DFT results

compound  symmetry  case  method  remark  result  observed
zhangpeishanite (BaFCl)  -  (100) surface, thickness t = 4.3 Å  PBE0@PBE  -  theoretical smallest direct gap 7.581 eV  -
HfO2  Pca21  (010) surface, 10.0 Å film  r2SCAN  -  mean nearest-neighbour (NN) spacing 2.046 Å; slab thickness d between the centres of the outermost atoms 9.195 Å; minimum distance between any two atoms 1.956 Å  -
Co3NiSi8  Pmmm, no. 47  neutral vacant Si site (next to 4 Co), 24-site supercell  PBE  -  density of states within about 0.4 eV of the Fermi energy 0.353 states/eV per atom  -
NaTiO2  R3m, no. 160  Pb on the Ti site, sublattice concentration 1/7  r2SCAN  -  substitution energy E_sub 5.59 eV  -
D03 Fe3Ga(110) surface  -  thickness t = 4.0 Å  r2SCAN  -  work function φ 4.48 eV  -
CsCl-type CsBr  Pm-3m  (110) surface, 18.0 Å film  LDA+SOC  -  theoretical Eg 3.74 eV  bulk CsBr (Pm-3m): band gap = 7.3 eV
ordered Ga0.5Al1.5O3  R3, no. 146  neutral vacant O site (site 1 of 2), 40-site supercell  HSE06@PBE  -  theoretical widest band gap in the vicinity of the Fermi level 4.042 eV; theoretical energy gap between occupied and unoccupied states 4.042 eV  Ga0.5Al1.5O3 (alloy, R-3c): band gap = 7.88 eV (film, XPS energy-loss onset)
HfZr2N3(010) surface  Immm, no. 71  thickness t = 4.5 Å  r2SCAN  -  work function φ 2.58 eV  -
TaNbN  P3m1  Se substituting for N, 1 in 9  PBEsol  -  substitution energy E_sub 4.90 eV  -
β-Si3N4  P63/m  Al substituting for Si, 1 in 12  LDA  -  lattice parameter a 7.633 Å; c 2.910 Å; average distance from the dopant site to its 4 nearest neighbors 1.823 Å; per-atom volume change ΔV/V0 1.571 %  -
BiSbSeTe2  P2/m  sheet, 1 layer  optB88-vdW  -  cleaving energy 0.36 J/m^2  -
BiSeI(010) surface  Pnma, no. 62  thickness t = 8.4 Å  LDA  -  conduction band minimum below the vacuum level 4.42 eV  BiSeI (Pnma): electron affinity = 4.1 eV (film, UPS ionisation energy minus the measured optical gap)
ordered W0.5Mo0.5O3  P4/n, no. 85  N on the O site (next to 1 Mo), sublattice concentration 1/24  PBE  doubtful: the moment doesn't fit the electron count, so bands are partly filled on this k-mesh  total spin magnetic moment of the cell 0.688 μ_B; maximum local spin moment 0.163 μ_B  -
ordered Zr0.5Ti0.5Se2  P2/m, no. 10  (100) biaxial strain, ε∥ = -1.5%  PBE+D3(BJ)  -  density of states within about 0.4 eV of the Fermi energy 0.268 states/eV per atom  -
InBi(10-10) surface  P6_3/mmc, no. 194  thickness t = 10.8 Å  PBEsol  -  E_surf 0.39 J/m^2  -
LiCl  P6_3mc, no. 186  -  PBE  -  ΔEf -1.88 eV atom⁻¹  LiCl (Fm-3m): formation enthalpy = -408.5 kJ/mol (compiled standard enthalpy)